When langasite-type Sr3Ga3TaSi2O14 is calculated with DFT (r2SCAN) (remark: of the electrons alone, at long wavelengths), the real part of the refractive index is 1.80 and the optical anisotropy Δn is 0.0588.
When C15 ZrMo2 (Fd-3m) is calculated with BLYP, the rigidity modulus μ of the isotropic aggregate is 46.0 GPa, the Young's modulus of a randomly oriented polycrystal is 127 GPa, the Poisson coefficient ν in the isotropic approximation is 0.378, the c11 is 224 GPa, the c12 is 148 GPa and the c13 is 148 GPa. In experiments on it, the shear modulus is 66.1 GPa (C15 Laves, polycrystal, corrected for porosity, sample contains 5% Mo, pulse-echo ultrasound).
When Bi6 Cu3 I1 S10 (Pnma) is calculated with revPBE, the ΔHf is -0.3 eV per atom.
We ran rVV10 on intermetallic ScCo2 (Fd-3m) and found that its ΔHf is -0.4 eV per atom. Measurements on ScCo2 (Fd-3m) find a formation enthalpy of -97.5 kJ/mol (give or take 0.022, by direct synthesis calorimetry).